Within LDA, CsCl-type FeSi ((111)-plane biaxial strain: +1.5%) (remark: doubtful: the k-mesh, or the interpolation on it, may be too coarse) is found to have a D(E) averaged from about 0.2 eV below to about 0.2 eV above E_F of 0.332 states/eV per atom and an avg. Fermi velocity v_F of 1.632 10⁵ m/s.

Within r2SCAN+rVV10, Br1 Co1 Te1 [P2_1/m, No. 11] (in the unit cell of CoTeI) is found to have a K_0 of 14 GPa.

Mg5Ag6Pb [Immm] was studied in PET-MAD-S 1.6 (machine-learned potential), where its cell volume per atom equals 18.9 Å3/atom.

Within r2SCAN, SiO2 [P6222] (+1.6% uniaxial strain along [0001]) is found to have an electron effective mass of 0.52 mₑ. Experiment gives SiO2 (amorphous) an electron mass of 0.5 m_e (film, tunnelling effective mass, thermally grown thin oxide, Fowler-Nordheim tunnelling).

Hg3 N4 W1 [I-42m, No. 121] (+2% uniaxial deformation along [001], cell otherwise fixed) was studied in r2SCAN (remark: doubtful: a label or description may not fit the structure that was computed), where its distance from N to its farthest first-shell neighbor equals 1.886 angstrom.

Within SevenNet-0 (machine-learned potential), Ca4PbO5 [I4] is found to have an elastic tensor component C44 of 52.55 GPa, a Poisson's ratio ν_H in the Hill approximation of 0.264, a polycrystalline longitudinal sound velocity of 5.571 km s⁻¹, a polycrystalline transverse sound velocity of 3.156 km s⁻¹ and a Debye temperature from elastic constants of 423.0 K.

Within MS2, Ge1 Hf2 O8 Zr1 [C2/m, No. 12] is found to have a hole effective mass m_h* harmonically averaged over directions of 2.043 mₑ.

Within PET-MAD-S 1.6 (machine-learned potential), Ir1 Pt1 Ru4 W2 [P1, No. 1] is found to have a cell volume per atom of 14.2 Å3/atom.

C14 TaCo2 [P6_3/mmc, No. 194] (+4.5% uniaxial deformation along [11-20], cell otherwise fixed) was studied in LDA, where its D(E) averaged from about 0.4 eV below to about 0.4 eV above E_F equals 1.511 states/eV per atom.

Within HSE06, Se2 Sr2 Te1 [I4/mmm, No. 139] (pressure: 1 GPa) is found to have a computed E_gap of 1.49 eV.

C22H17N [C2, No. 5] (pressure: 4 GPa) was studied in r2SCAN+D3(BJ), where its cell volume per atom equals 7.9 Å3/atom. In the lab, C22H17N (C2) at ambient pressure shows a volume of 9.67 Å³/atom (133 K, diffraction).

Ni5 Si1 [C2/m, No. 12] was studied in PBEsol, where its magnetic moment per atom equals 0.05 Bohr magnetons per atom.

L10 MnGa (uniaxial [110] strain of +1%) was studied in r2SCAN (remark: not the ground state), where its D(E) averaged from about 0.4 eV below to about 0.4 eV above E_F equals 0.788 states/eV per atom and its max. atomic spin moment m_s equals 2.782 μB.

Co2 Si2 Zr1 [I4/mmm, No. 139] (uniaxial [100] strain of -3%) was studied in LDA, where its computed E_gap equals 0.00 eV.

Bi1 Cl1 Se2 Zn4 [I4/mmm, No. 139] was studied in WC, where its D(E) averaged from about 0.2 eV below to about 0.2 eV above E_F equals 0.351 states/eV per atom.

La3Cu3Bi4 [I-43d] (+1% uniaxial strain along [110]) was studied in HSE06, where its computed E_g^dir equals 0.577 eV.

Within rMS-RPBEl, Hf2 Mo1 [C2/m, No. 12] is found to have a computed E_gap of 0.00 eV.

Bi2 Ge3 S3 Te3 [R3m, No. 160] was studied in LDA (remark: doubtful: it includes the strain energy of another functional's geometry), where its heat of formation equals -0.15 eV per atom.

Br6 K2 Li1 Sc1 [I4/m, No. 87] was studied in r2SCAN (remark: doubtful), where its hole effective mass m_h* harmonically averaged over directions equals 1.673 mₑ.

Within r2SCAN, Mg1 Se3 Sn1 Zn1 [P3m1, No. 156] is found to have a lattice constant a of 3.953 angstrom, a unit-cell parameter c of 9.831 angstrom, a density of 5.559 g/cc and an average nearest-neighbor distance of 2.763 angstrom.

Within LDA, LiSc4Ir2 [R-3m] is found to have a heat of formation of -0.69 eV per atom.

Ba3 Ni2 O12 Sb2 Sr1 [P-4m2, No. 115] was studied in CHGNet 0.3.0 (machine-learned potential), where its lowest optical-branch frequency at the BZ center (negative for an imaginary mode) equals -74.66 1/cm.

Within OFR2, Si2 Ti1 Zr2 [P4/mbm, No. 127] is found to have a D(E) averaged from about 0.2 eV below to about 0.2 eV above E_F of 0.981 states/eV per atom.

Within rVV10, CSe2 [P42/mnm] (at 2 GPa) is found to have a lowest optical-branch frequency at the BZ center (negative for an imaginary mode) of 47.15 1/cm.

Ti2Pd2GaSb [Fdd2] was studied in HSE06, where its computed E_gap equals 0.85 eV.

Cs1 I3 Ti1 [P6_3/mmc, No. 194] ((10-10)-plane biaxial strain: +1%) was studied in LDA, where its magnetic moment per atom equals 0.28 Bohr magnetons per atom.

Within PBEsol+DMFT, Ti6O [P-31c] (-2% biaxial strain in the (0001) plane) is found to have a largest long-lived d-shell local moment in the paramagnetic state of 0.105 μB, a maximum short-time (τ = 0) d-shell moment of 1.649 μB and a quasiparticle mass enhancement factor m*/m_b of 1.236.

Within PBEsol, Cr1 Ir9 V2 [P4/mmm, No. 123] is found to have a cell volume per atom of 13.6 Å3/atom.

Within PBEsol, CaGe2O5 [P-1] (-2.25% biaxial strain in the (001) plane, other dimensions held) is found to have an E(ε) − E(0) of 12.38 meV/atom and an average of the two in-plane principal stresses (tension taken as positive) of -7.986 GPa.

Within HSE06+D3(BJ), Br [C2/m] (at 4 GPa) is found to have a cell volume per atom of 26.8 Å3/atom. When Br (Cmce) at ambient pressure is measured, the volume is 32.57 Å³/atom (123 K, diffraction).

Cu2 S2 Se2 Sn1 Zn1 [C2, No. 5] was studied in HSE06, where its computed E_gap equals 0.92 eV.

AuSnBi [R-3m] was studied in rVV10, where its D(E) averaged from about 0.2 eV below to about 0.2 eV above E_F equals 0.457 states/eV per atom, its Voigt–Reuss–Hill shear modulus equals 9.60 GPa, its E_VRH equals 27.32 GPa, its elastic tensor component C11 equals 73.00 GPa, its elastic tensor component C12 equals 54.61 GPa and its elastic tensor component C13 equals 54.83 GPa.